| Compound | Symmetry | System | Theory | Remark | Result | experiment |
|---|---|---|---|---|---|---|
| KMgAl2P3 | P63mc | - | hybrid DFT (HSE06) | - | net magnetization 0.00 μB/atom | - |
| K₄Mg₃ZnAs₄ | P-42m, No. 111 | - | hybrid DFT (HSE06) | - | calculated smallest direct band-gap energy Eg,dir 1.75 eV | - |
| hafnium titanate (HfTiO₄) | C2/c, No. 15 | - | DFT (r2SCAN) | without LO-TO splitting | highest optical phonon frequency at Γ 802 1/cm | - |
| TmAsS | Pnma | (100) surface | r2SCAN+rVV10 | - | surface formation energy 0.81 J/m2 | - |
| BiSn2Te3 | Cmcm | - | vdW-DF-cx | - | enthalpy of formation -0.19 eV atom⁻¹ | - |
| KNbTe₂ | R3m, No. 160 | - | r2SCAN+rVV10 | - | enthalpy of formation -0.79 eV atom⁻¹ | - |
| Li4Ag2Te3 | P-3m1 | - | r2SCAN+D4 | - | shear modulus 13.5 GPa; modulus of elasticity 35.7 GPa | - |
| BeCoSbS₂ | Pca2₁, No. 29 | - | hybrid DFT (HSE06) | - | calculated smallest direct band-gap energy Eg,dir 1.67 eV | - |
| ReRuOsB6 | Pmn21 | (103) surface | DFT (r2SCAN) | - | surface formation energy 2.41 J/m2 | - |
| Ba₂CuTeO₆ | Cmc2₁, No. 36 | - | r2SCAN+U | - | net magnetization 0.00 μB/atom | - |
| ScHf₂Ta₃C₆ | C2/m, No. 12 | - | DFT (r2SCAN) | - | intermediate principal plasma energy normalized to the largest 0.98; solar absorptance of a flat surface 50 %; T_vis (daylight, 10 nm thick film) 44 %; plasmonic FOM (−Re ε/Im ε) at 633 nm 0.00; R at 633 nm 28 %; polarised reflectance contrast ΔR at 633 nm 2 points | - |
| Sc2CS | P63/mmc | - | DFT (r2SCAN) | - | ρ_calc 3.62 g cm⁻³; cohesive energy Ec 6.20 eV atom⁻¹; DOS at EF 0.015 per eV per atom | - |
| γ-glycine (aminoacetic acid) | - | - | hybrid DFT (HSE06) | - | calculated energy band gap 6.87 eV | optical gap 4.86 eV (UV-vis transmission) |
| VTeCl₃OF₄ | Cm, No. 8 | - | r2SCAN+rVV10 | - | enthalpy of formation -2.02 eV atom⁻¹ | - |
| LaGaN2 | P21/c | - | DFT (r2SCAN) | - | shear modulus 44 GPa; modulus of elasticity 117 GPa | - |
| Hf4GeSe9 | R-3m | - | r2SCAN+rVV10, without spin-orbit coupling, over all directions | - | electron effective mass m* 0.32 m_e | - |